When hexagonal NbAs (space group P6_3/mmc) is calculated with PBEsol, the stiffness matrix element C13 is 150.6 GPa, the stiffness matrix element C33 is 256.0 GPa, the stiffness matrix element C44 is 105.6 GPa, the Poisson's ratio (Voigt–Reuss–Hill average) is 0.329, the polycrystalline P-wave velocity is 5.555 km/s and the vt (polycrystal) is 2.807 km/s.

We ran PBEsol on tetragonal GaB2N2P (space group I-4m2) and found that its stiffness matrix element C13 is 135.2 GPa, its stiffness matrix element C33 is 415.1 GPa, its stiffness matrix element C44 is 195.9 GPa, its Poisson's ratio (Voigt–Reuss–Hill average) is 0.194, its Vickers hardness (empirical model) is 24.74 GPa and its polycrystalline P-wave velocity is 9.956 km/s.

When tetragonal MoW2 (space group I4/mmm) (using the NbW2 cell parameters) is calculated with PBEsol, the stiffness matrix element C13 is 162.3 GPa, the stiffness matrix element C33 is 457.6 GPa, the stiffness matrix element C44 is 117.5 GPa, the Poisson's ratio (Voigt–Reuss–Hill average) is 0.289, the polycrystalline P-wave velocity is 5.242 km/s and the vt (polycrystal) is 2.857 km/s.

When hexagonal NbB2 is calculated with PBEsol, the stiffness matrix element C13 is 193.3 GPa, the stiffness matrix element C33 is 471.7 GPa, the stiffness matrix element C44 is 235.9 GPa, the Poisson's ratio (Voigt–Reuss–Hill average) is 0.205, the polycrystalline P-wave velocity is 9.276 km/s and the vt (polycrystal) is 5.649 km/s.

When rhombohedral HfTiC (space group R3m) is calculated with PBEsol, the stiffness matrix element C13 is 72.64 GPa, the stiffness matrix element C33 is 231.1 GPa, the stiffness matrix element C44 is 58.18 GPa, the direction-averaged ωp is 3.741 eV, the unscreened plasma energy in the basal plane is 4.015 eV and the intraband plasma energy for polarisation parallel to the c axis is 3.124 eV.

We ran PBEsol on Li2ZrN2 (space group P-3m1) (-1.6% biaxial strain in the (0001) plane) and found that its stiffness matrix element C13 is 62.88 GPa, its stiffness matrix element C33 is 203.2 GPa, its stiffness matrix element C44 is 111.2 GPa, its ΔE vs. the undeformed cell is 6.697 meV atom⁻¹, its mean in-plane stress (negative in compression) is -6.819 GPa and its Poisson's ratio (Voigt–Reuss–Hill average) is 0.175.

We ran PBEsol on rhombohedral Al4C3 (space group R-3m) and found that its stiffness matrix element C13 is 54.48 GPa, its stiffness matrix element C33 is 371.2 GPa, its stiffness matrix element C44 is 105.3 GPa, its Poisson's ratio (Voigt–Reuss–Hill average) is 0.220, its polycrystalline P-wave velocity is 10.34 km/s and its vt (polycrystal) is 6.198 km/s.

We ran PBEsol on trigonal PdAuSnSb (space group P3m1) and found that its stiffness matrix element C13 is 76.05 GPa, its stiffness matrix element C33 is 186.6 GPa, its stiffness matrix element C44 is 34.71 GPa, its direction-averaged ωp is 6.468 eV, its unscreened plasma energy in the basal plane is 6.889 eV and its intraband plasma energy for polarisation parallel to the c axis is 5.531 eV.

When rhombohedral TaMoN (space group R3m) is calculated with r2SCAN, the stiffness matrix element C13 is 236.7 GPa, the stiffness matrix element C33 is 453.5 GPa, the stiffness matrix element C44 is 45.50 GPa, the direction-averaged ωp is 4.340 eV, the unscreened plasma energy in the basal plane is 4.264 eV and the intraband plasma energy for polarisation parallel to the c axis is 4.490 eV.

When tetragonal BGaAl2N4 (space group I-4) is calculated with PBEsol, the stiffness matrix element C13 is 175.4 GPa, the stiffness matrix element C33 is 336.3 GPa, the stiffness matrix element C44 is 202.0 GPa, the Poisson's ratio (Voigt–Reuss–Hill average) is 0.241, the Vickers hardness (empirical model) is 21.82 GPa and the polycrystalline P-wave velocity is 10.02 km/s.

When rhombohedral GaAlAs2 (space group R-3m) is calculated with PBEsol, the stiffness matrix element C13 is 74.13 GPa, the stiffness matrix element C33 is 102.0 GPa, the stiffness matrix element C44 is 38.66 GPa, the Poisson's ratio (Voigt–Reuss–Hill average) is 0.387, the polycrystalline P-wave velocity is 4.481 km/s and the vt (polycrystal) is 1.925 km/s.

We ran PBEsol on tetragonal InAlP2 (space group P-4m2) and found that its stiffness matrix element C13 is 59.39 GPa, its stiffness matrix element C33 is 107.2 GPa, its stiffness matrix element C44 is 49.78 GPa, its Poisson's ratio (Voigt–Reuss–Hill average) is 0.287, its Vickers hardness (empirical model) is 5.738 GPa and its polycrystalline P-wave velocity is 5.847 km/s.

We ran PBEsol on hexagonal InCu2Sb (space group P-6m2) and found that its stiffness matrix element C13 is 56.56 GPa, its stiffness matrix element C33 is 166.5 GPa, its stiffness matrix element C44 is 50.53 GPa, its direction-averaged ωp is 6.936 eV, its unscreened plasma energy in the basal plane is 7.399 eV and its intraband plasma energy for polarisation parallel to the c axis is 5.903 eV.

We ran PBE+D3(BJ) on 2H-SnS2 (space group P-3m1) (-1.5% biaxial strain in the (0001) plane) and found that its stiffness matrix element C13 is 14.13 GPa, its stiffness matrix element C33 is 32.33 GPa, its stiffness matrix element C44 is 10.04 GPa and its Poisson's ratio (Voigt–Reuss–Hill average) is 0.247. As measured, unstrained SnS2 (2H (also labelled 1T), trigonal berndtite, P-3m1) has a C33 of 39 GPa (single crystal, 295 K, rho*v_L^2 from time-domain Brillouin scattering velocity).

When tetragonal Al4As3Sb (space group I-42m) is calculated with PBEsol, the stiffness matrix element C13 is 50.41 GPa, the stiffness matrix element C33 is 98.91 GPa, the stiffness matrix element C44 is 46.78 GPa, the Poisson's ratio (Voigt–Reuss–Hill average) is 0.271, the Vickers hardness (empirical model) is 5.454 GPa and the polycrystalline P-wave velocity is 5.452 km/s.

We ran PBEsol on tetragonal RuCoSi2 (space group P4/mmm) and found that its stiffness matrix element C13 is 165.4 GPa, its stiffness matrix element C33 is 441.5 GPa, its stiffness matrix element C44 is 76.99 GPa, its direction-averaged ωp is 4.511 eV, its unscreened plasma energy in the basal plane is 4.935 eV and its intraband plasma energy for polarisation parallel to the c axis is 3.515 eV.